Simulation summary

PBEsol run on BaFCl (P4/nmm) finished: lattice constant a = 4.341 Å, lattice constant c = 7.158 Å, density = 4.722 g/cm³, mean distance to the nearest neighbour = 2.803 Å [lab value: a = 4.39, c = 7.23 Å (E0_1 type), density = 4.51 g/cm³ (tetragonal, 291 K)]
PBE run on SnSi2O6 (C222), 10 GPa finished: lattice constant a = 5.224 Å, lattice constant b = 7.800 Å, lattice constant c = 6.150 Å, density = 3.590 g/cm³, mean distance to the nearest neighbour = 1.641 Å, shortest distance from Sn to its first shell of neighbours = 1.935 Å
PBE run on hafnium niobium vanadium oxide (HfNbV2O8) (C2/m), biaxially strained by +1.2% in the (100) plane finished: lattice constant a = 9.237 Å, lattice constant b = 6.227 Å, lattice constant c = 4.751 Å, density = 6.092 g/cm³, mean distance to the nearest neighbour = 2.000 Å, shortest distance from Nb to its first shell of neighbours = 1.995 Å
PBEsol run on SiO2 (Ima2) finished: lattice constant a = 9.857 Å, lattice constant b = 8.626 Å, lattice constant c = 5.147 Å, density = 1.824 g/cm³, mean distance to the nearest neighbour = 1.615 Å [lab value: SiO2 (phase not stated): density = 2.65 g/cm³ (crystalline)]
PBE+D3(BJ) run on β-BiI, biaxially strained by +4.5% in the (001) plane finished: lattice constant a = 15.22 Å, lattice constant b = 4.568 Å, lattice constant c = 10.45 Å, density = 6.678 g/cm³, mean distance to the nearest neighbour = 3.117 Å, shortest distance from Bi to its first shell of neighbours = 3.082 Å [lab value: BiI (C2/m): a = 14.386, b = 4.43, c = 10.493 Å (on the paper's own axes)]
PBE+U run on lanthanum cadmium chromium oxide (LaCdCr3O7) (Cmm2) finished: lattice constant a = 10.87 Å, lattice constant b = 11.31 Å, lattice constant c = 5.547 Å
PBE run on holmium cobalt nickel silicide (HoCo8NiSi2) (I4_1/amd) finished: lattice constant a = 9.633 Å, lattice constant c = 6.261 Å
PBE+U run on barium zirconium vanadium oxide (Ba5ZrV4O15) (P1) finished: lattice constant a = 5.728 Å, lattice constant b = 5.728 Å, lattice constant c = 12.16 Å
r2SCAN run on ordered Sr0.5Ca0.5TiO3 (I-42m), +1% uniaxial deformation along [110] finished: lattice constant a = 5.466 Å, lattice constant c = 7.820 Å, density = 4.542 g/cm³, mean distance to the nearest neighbour = 2.066 Å, shortest distance from Ca to its first shell of neighbours = 2.467 Å, longest distance from Ca to its first shell of neighbours = 2.733 Å
PBEsol run on barium silicide (BaSi2) (P6/mmm), 1.5 GPa finished: lattice constant a = 4.063 Å, lattice constant c = 4.944 Å, density = 4.545 g/cm³, mean distance to the nearest neighbour = 2.700 Å, shortest distance from Si to its first shell of neighbours = 2.346 Å, longest distance from Si to its first shell of neighbours = 2.346 Å [lab value: BaSi2 (P6/mmm) at ambient pressure: a = 4.39, c = 4.83 Å (diffraction); BaSi2 (orthorhombic BaSi2 type, Pnma) at ambient pressure: density = 3.68 g/cm³]
PBE run on α-NaS (P-62m), biaxially strained by -2% in the (0001) plane finished: lattice constant a = 7.518 Å, lattice constant c = 5.428 Å, density = 2.065 g/cm³, mean distance to the nearest neighbour = 2.503 Å, shortest distance from Na to its first shell of neighbours = 2.821 Å, longest distance from Na to its first shell of neighbours = 2.919 Å [lab value: unstrained NaS (α, Na2O2 type, P-62m): a = 7.629, c = 5.394 Å (X-ray diffraction), density = 2.01 g/cm³]
rVV10 run on WMo3Se2Te6 (P3m1), -1.5% uniaxial strain along [0001] finished: lattice constant a = 3.540 Å, lattice constant c = 27.55 Å, density = 7.748 g/cm³, mean distance to the nearest neighbour = 2.704 Å, shortest distance from W to its first shell of neighbours = 2.605 Å, longest distance from W to its first shell of neighbours = 2.763 Å